Calculations on FeScGe (P-62m) (in the ScRuGe lattice) with DFT-LDA yield a calculated Eg of 0.00 eV.

With HSE06 hybrid DFT, we obtain for ZnMg5O6 (P2/m) (shear strain of +0.75% between the [001] and [100] directions) a calculated Eg of 5.19 eV.

With r2SCAN meta-GGA, we obtain for Sr3HfSn2O9 (Cmmm) a calculated Eg of 3.37 eV.

With HSE06 hybrid DFT, we obtain for Sn3CdO4 (P4mm) (in the MgSn3O4 lattice) a calculated Eg of 0.71 eV.

Calculations on InBP2 (P-4m2) with HSE06@PBE yield a calculated Eg of 0.78 eV.

Calculations on strontium zirconate (P4mm) with HSE06@PBE yield a calculated Eg of 5.24 eV.

Calculations on LuReNiAl (F-43m) with DFT (PBEsol) yield a calculated Eg of 0.00 eV.

With DFT (PBEsol), we obtain for HfTiCN (Pm) (uniaxial strain ∥ [001]: -0.8%) a calculated Eg of 0.00 eV.

As measured, InP (P63mc) has a band gap of 1.42 eV (nanostructure, 300 K, photoluminescence). With B3PW91, we obtain for wurtzite indium phosphide (P63mc) (shear strain of +6.75% between the [11-20] and [1-100] directions) a calculated Eg of 1.26 eV.

With DFT-LDA, we obtain for SnZnPbS4 (R3m) a calculated Eg of 0.00 eV.

With r2SCAN meta-GGA, we obtain for ordered Mg0.5Cd0.5Te (P3m1) ((0001)-plane biaxial strain: +0.75%) a calculated Eg of 1.88 eV.

With HSE06@PBE, we obtain for cubic double perovskite MoCaBa2O6 ((001)-plane biaxial strain: +3%) a calculated Eg of 3.73 eV.

With HSEsol, we obtain for ordered MgZr0.5Ti0.5S3 (R3) (uniaxially strained by -3% along [11-20], zero transverse strain) a calculated Eg of 1.79 eV.

Calculations on a 2D sheet of GaTlSSe with DFT (PBEsol) (remark: doubtful) yield a calculated Eg of 0.51 eV.

Calculations on AlAuSSe (R3m) with optB88-vdW yield a calculated Eg of 0.00 eV.

Measurements on AgGaS2 (I-42d) find a band gap of 2.75 eV (chalcopyrite). With HSE06@PBE, we obtain for tetragonal silver gallium sulfide (I-42d starting geometry) a calculated Eg of 2.17 eV.

Calculations on delta′-dititanium nitride ((100) biaxial strain, ε∥ = -1.5%, ε⊥ = 0) with DFT (PBE) yield a calculated Eg of 0.00 eV.

With optB88-vdW, we obtain for cubic CaZrO3 (Pm-3m) (at 3 GPa) a calculated Eg of 3.40 eV.

With PBE0@PBE, we obtain for BC2P (P2221) a calculated Eg of 2.27 eV.

Calculations on BiSrO2I (Cmcm) ((010)-plane biaxial strain: -1%) with PBE0@PBE yield a calculated Eg of 4.58 eV.

Calculations on ZrCuTlN2 (P-4m2) with DFT-LDA yield a calculated Eg of 0.00 eV.

Calculations on ordered Mg0.5Zn0.5Se (R-3m) (under 0.5 GPa) with HSE06@PBE (remark: doubtful: the step to a band edge, which was taken from another method's bands, may not hold here) yield a calculated Eg of 1.11 eV.

With HSE06@PBE, we obtain for ordered SnS1.5Se0.5 (P3m1) a calculated Eg of 1.25 eV.

With DFT (PBE), we obtain for Hf2TiCN2 (P3m1) a calculated Eg of 0.00 eV.